DFT results

crystal  symmetry  case  functional  remark  result  expt.
Li8Se3SO16  P1  -  PBEsol  -  formation energy from the elements -1.62 eV/atom  -
SiGe5N8  Pm  -  MACE-MPA-0 (machine-learned potential)  -  formation energy from the elements -0.28 eV/atom  -
Si6C5Sn  Pmm2  -  PBE  -  theoretical energy gap 0.00 eV  -
ordered W0.5Mo0.5Se2  C2/m  neutral native selenium interstitial, 24-atom cell, from the pure elements  LDA  doubtful: it includes the strain energy of another functional's geometry  defect formation energy 2.28 eV  -
TaGe2Sb  R3m  -  r2SCAN  doubtful: it includes the strain energy of another functional's geometry  formation energy from the elements 0.26 eV/atom  -
NaLuO2 (sodium lutetium oxide)  I41/amd  (001) face, 7.5 Å film  HSE06  -  ionisation energy 5.40 eV  -
Be3CdS2Te2  R3m  neutral cadmium-site vacancy, 32-atom cell, from the pure elements  WC  doubtful: it includes the strain energy of another functional's geometry  defect formation energy 2.64 eV  -
RuAsP  Pmn21  -  PBEsol  -  formation energy from the elements -0.55 eV/atom  -
CaPbS2  R-3m  Cu substituting for Ca, 1 in 7  PBEsol  doubtful: the moment doesn't fit the electron count, so bands are partly filled on this k-mesh  net spin magnetization integrated over the cell 0.658 μ_B; largest on-site spin moment 0.205 μ_B  -
3C-SiC  F-43m  -  r2SCAN  -  theoretical energy gap 1.73 eV  band gap 2.2 eV (3C, bulk)
BeZn2S3 (beryllium zinc sulfide)  P3m1  (11-20) face, 5.5 Å film  LDA  -  conduction band minimum below the vacuum level 4.07 eV  -
Nb2V2CN3  Imm2  (100) face, 7.2 Å film  PBEsol  -  mean NN distance 2.025 Å; distance between the top and bottom atomic planes of the slab 5.705 Å; closest atom–atom distance 1.886 Å  -
hexagonal close-packed Zn  -  (0001) face, 7.0 Å film  PBE  doubtful: it includes the strain energy of another functional's geometry  surface energy γ 0.22 J/m^2  surface energy 0.575 J/m² (hcp, single crystal, (0001) face, cleavage)
Co2NiSi6 (cobalt nickel silicide)  P-3m1  (10-10) face, 9.8 Å film  LDA  doubtful: it includes the strain energy of another functional's geometry  surface energy γ 2.22 J/m^2  -
FeCoB2 (iron cobalt boride)  I-4m2  (100) face, 4.4 Å film  r2SCAN  doubtful  workfunction 4.81 eV  -
Na2GeO3  Cmc21  -  PBE0@PBE  -  theoretical energy gap 5.62 eV  -
L12 PtNi3  Pm-3m  (111) face, 8.4 Å film  r2SCAN  doubtful: it includes the strain energy of another functional's geometry  surface energy γ 1.88 J/m^2  -
ZnO (zinc oxide)  F-43m  -  PBE0@PBE  -  theoretical energy gap 3.16 eV  band gap 3.27 eV (zinc blende)
rhombohedral graphite (C)  R-3m  -  rev-vdW-DF2  doubtful: the k-mesh, or the interpolation on it, may be too coarse  lattice parameter c 9.892 Å; volumetric mass density 2.298 g cm⁻³; average interlayer spacing 3.297 Å  a = 2.46, c = 10.06 Å (graphite, rhombohedral); C (fcc): density 3.515 g/cm³
ZrSiS  P4/nmm  (100) surface, 5.3 Å film  PBE  doubtful: it includes the strain energy of another functional's geometry  surface energy γ 1.73 J/m^2  -
body-centered cubic Mo  -  (110) face, 8.9 Å film  spline MEAM (force field)  -  surface energy γ 2.62 J/m^2  Mo (Im-3m): mean surface energy 1.96 J/m² (at melting point)
NbWSi4 (niobium tungsten silicide)  -  (100)-oriented slab, about 8 Å thick ({001} on the underlying tetragonal axes)  LDA  -  DOS within ~0.2 eV of EF 0.579 states/eV per atom  -
CrMn3Te4 (chromium manganese telluride)  P-3m1  (10-10) face, 7.1 Å film  PBE  not the ground state  workfunction 4.49 eV  -
CaMgTi4O8 (calcium magnesium titanium oxide)  Amm2  -  PBE  -  volumetric mass density 4.353 g cm⁻³; mean NN distance 2.053 Å; a 10.09 Å; unit cell dimension b 2.982 Å; lattice parameter c 9.729 Å; average distance from Ca to its 6 nearest neighbors 2.350 Å  -
intermetallic PtCdPb  P4/nmm  (100) face, 14.2 Å film  SevenNet-l3i5 (machine-learned potential)  -  surface energy γ 0.46 J/m^2  -
ordered Sn0.5Si0.5O2  Pc  (010) face, 10.7 Å film  r2SCAN  -  ionisation energy 8.35 eV  -
NbW3S8 (niobium tungsten sulfide)  Pmm2  neutral tungsten-site vacancy (site 1 of 3), 24-atom cell  PBE+D3(BJ)  -  average displacement of first-nearest-neighbor atoms away from the defect site 0.021 Å; maximum atomic displacement in the host lattice 0.083 Å  -
ordered HgTe0.5Se0.5  P-4m2  -  PBE+D4  -  theoretical energy gap 0.00 eV  -
Zr2TaC3 (zirconium tantalum carbide)  I4/mmm  (001) face, 6.9 Å film  PBE  -  workfunction 3.40 eV  -
ScSbSeTe2  R3m  sheet, 3 layers  PBE+D3(BJ)  doubtful  workfunction 5.64 eV  -
CdAl5  P2/m  (001) surface, 14.4 Å film  PBE  -  theoretical energy gap 0.00 eV  -
α-quartz SiO2  P3221  (0001) face, 9.1 Å film  r²SCAN0+D4  -  theoretical direct gap Eg,dir 6.666 eV  bulk SiO2 (P42/mnm): optical gap 8.75 eV (single crystal, 290 K, optical absorption threshold)